Within r2SCAN, KOCN (space group Ima2) is found to have a static dielectric constant κ of 5.1.
CsPdPtSe3 (space group C2/m) was studied in r²SCAN+rVV10, where its static dielectric constant κ equals 10.6.
Within r²SCAN+rVV10, NaSiBO₄ (space group R3c, rhombohedral) is found to have a static dielectric constant κ of 5.1.
Within r²SCAN+rVV10, demicheleite-(I) (BiSI) is found to have a static dielectric constant κ of 38.8.
Li₂O₂ (space group P-1, triclinic) was studied in r2SCAN, where its static dielectric constant κ equals 9.6.
CsLa₂CuSe₄ (space group Cmcm, orthorhombic) was studied in r2SCAN, where its static dielectric constant κ equals 13.4.
SnBrF (space group P2₁, monoclinic) was studied in r²SCAN+rVV10, where its static dielectric constant κ equals 20.8.
Within r2SCAN, La₂BiO₄Br (space group P4mm, tetragonal) is found to have a static dielectric constant κ of 20.6.
Within HSE06, Bi₂MoO₆ (space group Fmm2, orthorhombic) is found to have a static dielectric constant κ of 27.9.
Within r2SCAN, tetragonal SmVO₄ (space group I4₁/amd, tetragonal) is found to have a static dielectric constant κ of 10.7. In the lab, it shows a static permittivity of 11.7 (polycrystal, 96% dense, microwave dielectric measurement).
Within r2SCAN, Sc3IF8 (space group Amm2) is found to have a static dielectric constant κ of 7.6.
NaCuTe (space group P6₃/mmc, hexagonal) was studied in r²SCAN+rVV10, where its static dielectric constant κ equals 11.5.
Within r²SCAN+rVV10, ordered Na₀.₂Li₀.₈I (space group Cmc2₁, orthorhombic) is found to have a static dielectric constant κ of 4.7.
GeOsS (space group Pmn21) was studied in PBEsol, where its static dielectric constant κ equals 30.4.
KPb₃SbTe₅ (space group R3m, rhombohedral) was studied in r²SCAN+rVV10, where its static dielectric constant κ equals 78.0.
Within r²SCAN+rVV10, ZrNI (space group I-4m2, tetragonal) is found to have a static dielectric constant κ of 15.0.